Simulation summary

scheelite-type NaO4I (I41/a) by MACE-MPA-0 (machine-learned potential) → volume 16.0 Å³ per atom [measured: volume 14.18 Å³/atom (diffraction)]
KF (Fm-3m), +1% uniaxial strain along [111] by LDA → volume 17.2 Å³ per atom [measured: unstrained KF (Fm-3m): volume 19.11 Å³/atom (diffraction)]
Al3As2P (Imm2), at 3 GPa by PBEsol → volume 21.3 Å³ per atom
O8SiWZr2 (R3m) by r2SCAN → volume 26.0 Å³ per atom
C2Hf5N3 (R-3m), -4.5% (0001) biaxial strain by PBE → volume 11.3 Å³ per atom
LuRbTe2 (I4/mcm) by PBEsol → volume 36.9 Å³ per atom
SbTe4 (P4/mcc) by rev-vdW-DF2 → volume 33.4 Å³ per atom
Fe2NiPt (Pmmm), +1.6% (010) biaxial strain by EAM (force field) → volume 11.8 Å³ per atom
h-BN (P63/mmc), +3% [1-100] uniaxial strain by optB88-vdW → volume 9.2 Å³ per atom [measured: unstrained BN (P63/mmc): volume 9.04 Å³/atom (diffraction)]
K2HfMoS6 (P4/mmm), at 6 GPa by PBE → volume 21.9 Å³ per atom
HfCrCSi (R3m), at 6 GPa by PBE → volume 12.9 Å³ per atom
gray antimony (Sb), -1% (0001) biaxial strain by MACE-MPA-0 (machine-learned potential) → volume 32.2 Å³ per atom [measured: unstrained Sb (R-3m): volume 30.21 Å³/atom (299 K, diffraction)]
ordered HgS0.75Se0.25 (P3m1) by SCAN → volume 26.6 Å³ per atom
Hf2TiTaSi4 (Pmmm), at 12 GPa by r2SCAN → volume 15.0 Å³ per atom
Pd3Au3Sn2 (R-3m) by r2SCAN → volume 17.7 Å³ per atom
ordered Sb0.5PAs0.5Ga (Imm2) by LDA → volume 22.1 Å³ per atom
ReS4Se4W3 (P3m1) by rev-vdW-DF2 → volume 19.3 Å³ per atom
In3GaP4 (P-43m) by PBE → volume 25.3 Å³ per atom
Ca2CdGeO5 (Pmm2) by PBE → volume 20.4 Å³ per atom
Na3MnNi2O6 (C2/m) by PBE+U → volume 10.4 Å³ per atom
Ir3Mn4RhSi4 (Pm), -2.4% [010] uniaxial strain by PBE → volume 13.9 Å³ per atom
Co3NiSi8 (C2/m), -0.5% (001) biaxial strain by MACE-MPA-0 (machine-learned potential) → volume 13.0 Å³ per atom
AlB5N6 (R3) by r2SCAN → volume 6.6 Å³ per atom
HfN6Zr5 (C2/m), +1.5% (010) biaxial strain by PBEsol → volume 12.0 Å³ per atom
Ti2Ta (P3m1) by optB88-vdW → volume 17.3 Å³ per atom
PbGeO3 (Cm), -2% uniaxial strain along [100] by PET-OMAD-S (machine-learned potential) → volume 15.0 Å³ per atom [measured: unstrained PbGeO3 (R-3): volume 17.08 Å³/atom (293 K, diffraction)]
ZrMnGa2 (Cmmm) by PBEsol → volume 15.8 Å³ per atom
AgBSi (P63/mmc) by MACE-MPA-0 (machine-learned potential) (remark: doubtful: it relaxed to a cell whose proportions differ from the given one's by over 8%) → volume 14.2 Å³ per atom
CdMnO2 (C2/m) by PET-OMat-S (machine-learned potential) (remark: doubtful) → volume 12.6 Å³ per atom
CdMgO3Zn (P21) by PBEsol (remark: doubtful: it relaxed to a cell whose proportions differ from the given one's by over 8%) → volume 13.1 Å³ per atom
AlAs by CHGNet 0.3.0 (machine-learned potential) → volume 23.6 Å³ per atom [measured: volume 22.67 Å³/atom (diffraction)]
IrCoNiSi6 (I4mm) by PBE → volume 13.9 Å³ per atom